[PET-OMat-S (machine-learned potential)] Ni2PtCu4Al3 (P3m1, No. 156), P = 8 GPa: volume per atom = 13.4 Å³ per atom
[SevenNet-l3i5 (machine-learned potential)] V2Ni2Au (P4/mbm, No. 127): volume per atom = 13.4 Å³ per atom
[PET-OMat-S (machine-learned potential)] NiAu5In4 (C2/m): volume per atom = 21.1 Å³ per atom
[PET-MAD-S 1.6 (machine-learned potential)] ZnTiF6 (Fm-3m, No. 225), P = 12 GPa: volume per atom = 13.2 Å³ per atom
[DFT-PBEsol] TiV4Pt3 (Cmmm, No. 65): volume per atom = 14.0 Å³ per atom
[r²SCAN-L] ZrSn2O6 (P-31m, No. 162): volume per atom = 12.3 Å³ per atom
[DFT-r2SCAN] Mg2Sc6O (Fm-3m, No. 225), P = 3 GPa: volume per atom = 20.0 Å³ per atom
[SevenNet-l3i5 (machine-learned potential)] Ba2MnAl2O6 (R-3m, No. 166): volume per atom = 16.0 Å³ per atom
[EAM (force field)] bcc W, uniaxial strain ε = -1.5% along [110]: volume per atom = 15.4 Å³ per atom; vs measured: unstrained W (Im-3m): volume = 15.85 Å³/atom (diffraction)
[DFT-PBEsol] ordered Mo0.25W0.75 (Cmcm, No. 63): volume per atom = 15.6 Å³ per atom
[SCAN] Ti3Fe4Ga (P4/mmm, No. 123): volume per atom = 12.4 Å³ per atom
[MACE-MPA-0 (machine-learned potential)] Hf7Te (Fm-3m): volume per atom = 21.8 Å³ per atom
[MACE-MPA-0 (machine-learned potential)] CuGe (Immm, No. 71): volume per atom = 16.1 Å³ per atom
[DFT-HSE06] CuAgAl2S3Te (P1, No. 1), P1-type order, 50% pairs of dissimilar atoms: volume per atom = 22.4 Å³ per atom
[DFT-r2SCAN] SrLa2SnO6 (R-3, No. 148): volume per atom = 15.7 Å³ per atom
[DFT-HSE06] YNi2B2 (Fddd): volume per atom = 12.2 Å³ per atom
[DFT-r2SCAN] Fe3Si (Fm-3m, No. 225) (remark: doubtful): volume per atom = 11.1 Å³ per atom; vs measured: volume = 11.34 Å³/atom (diffraction)
[optPBE-vdW] AgSe2O5 (C2/c), -4.5% biaxial strain in the (001) plane: volume per atom = 15.5 Å³ per atom
[DFT-r2SCAN] IrPtNi2Al4 (I4mm, No. 107), uniaxial strain ε = +3% along [110]: volume per atom = 13.0 Å³ per atom
[MACE-MPA-0 (machine-learned potential)] Ba2SrTi3O9 (Amm2, No. 38), (010) in-plane biaxial strain of -3%: volume per atom = 12.5 Å³ per atom
[PET-OMat-S (machine-learned potential)] TiNb2Ir4Al (R-3m): volume per atom = 15.7 Å³ per atom
[rev-vdW-DF2] Pt3S2Se2Te2 (P3m1), -1.5% uniaxial strain along [11-20]: volume per atom = 21.0 Å³ per atom
[optB86b-vdW] Ba2HfGeO6 (P4/mmm, No. 123): volume per atom = 13.4 Å³ per atom
[DFT-PBEsol] BaMg2LaFe (P4/mmm, No. 123), (001) in-plane biaxial strain of +2%: volume per atom = 28.2 Å³ per atom